Calculated properties

Q: What does HSE03 give for the (001) surface of Ni2Al5 [C2/c] (9.9 Å film)?
A: The calculated E_gap is 0.00 eV.

Q: What does HSE06+D3(BJ) give for a sheet of rhombohedral Sn₂NbS₆ [R3̄, No. 148] (2 layers thick)?
A: The calculated E_gap is 0.00 eV.

Q: What does HSE06 give for the (100) surface plane of tetragonal Ag₃LiCl₄ [I4̄2m, No. 121] (t_film = 5.8 Å)?
A: The calculated E_gap is 4.00 eV.

Task: estimate the PBEsol result for the (0001) surface plane of rhombohedral Pb₃Ba [R3̄m, No. 166] (t_film = 22.9 Å).
Answer: calculated E_gap 0.00 eV
Measurements on bulk Pb3Ba (R-3m) find a band gap of 0 eV (a metal, no gap).